We ran RPBE on Rb2Mg8YLuSb8 [C2/m] (remark: doubtful: it includes the strain energy of another functional's geometry) and found that its E$_{mix}$ (ref. RbMg$_{4}$LuSb$_{4}$ and RbMg$_{4}$YSb$_{4}$, both P2/m) is 0.216 meV atom⁻¹.

We ran vdW-DF-cx on the (110) surface of cubic hafnium silicate (HfSiO$_{4}$) [F$\bar{4}$3m] (8.7 Å film) and found that its calculated minimum vertical band gap is 0.825 eV.

When beta-AlGaO$_{3}$ is calculated with DFT-PBE (remark: doubtful: it includes the strain energy of another functional's geometry), the E$_{f}$ is -2.41 eV atom⁻¹.

We ran HSE06+D3(BJ) on 3C-SiC [F-43m] and found that its calculated widest DOS gap near the Fermi level E$_{F}$ is 2.266 eV and its calculated HOMO-LUMO energy gap ΔE$_{HL}$ is 2.266 eV. In the lab, it shows a band gap of 2.4 eV (cubic 3C zincblende).

When In at the Pb position (In$_{\mathrm{Pb}}$) in rock-salt lead telluride (1 in 16) is calculated with SevenNet-0 (machine-learned potential), the substitution energy is 0.28 eV.

We ran DFT-PBE on the (11-20) surface of Ge2SiC [R3m] (3.5 Å film) (remark: doubtful: it includes the strain energy of another functional's geometry) and found that its surface energy γ is 0.64 J/m².

We ran PET-OMAD-S (machine-learned potential) on orthorhombic S$_{4}$TaW [Pmma] (remark: doubtful: it includes the strain energy of another functional's geometry) and found that its E$_{f}$ is -1.03 eV atom⁻¹.

We ran r2SCAN+D3(BJ) on a sheet of MoTeSe [C2/m] (2 layers) and found that its calculated bandgap is 1.18 eV.

We ran DFT-r2SCAN on tetragonal GeMoSi [I4mm] and found that its density of electronic states g(E) within roughly 0.4 eV on either side of the Fermi level is 0.147 states/eV per atom.

We ran DFT-PBEsol on the (010) surface of orthorhombic GeNi$_{2}$Si [Pmc2$_{1}$] (16.9 Å film) and found that its electron work function is 4.43 eV.

When tetragonal BrClCs$_{2}$I$_{4}$Sn [I4mm] is calculated with DFT-PBE (remark: doubtful: the gap is so narrow that the bands may be inverted), the hole effective mass (harmonic mean over directions) is 0.848 m₀.

We ran WC on the (10-10) surface of Pd5Ni [P-3m1] (9.6 Å film) and found that its density of electronic states g(E) within roughly 0.2 eV on either side of the Fermi level is 1.800 states/eV per atom, its DOS spin polarization near E$_{F}$ is -49.03 % and its largest atomic spin magnetic moment is 0.954 μ_B.

When tetragonal Ag$_{2}$BrCl [P4/mmm] is calculated with DFT (LDA), the B$_{0}$ is 62 GPa.

We ran PET-MAD-S 1.6 (machine-learned potential) on breithauptite (NiSb) [P63/mmc] and found that its volume per atom is 17.1 Å³/atom. As measured, it has a volume of 17.28 Å³/atom (diffraction).

We ran DFT-r2SCAN on Ba at the Na position (Ba$_{\mathrm{Na}}$) in monoclinic sodium hydroxide (12.5% Ba) (remark: doubtful) and found that its total spin moment per cell is 0.125 μ_B and its largest atomic spin magnetic moment is 0.001 μ_B.

We ran DFT-r2SCAN on a neutral C-on-N antisite (C$_{\mathrm{N}}$) in tetragonal CNZr$_{2}$ [P4/mmm] (32-atom cell) and found that its density of electronic states g(E) within roughly 0.4 eV on either side of the Fermi level is 0.203 states/eV per atom.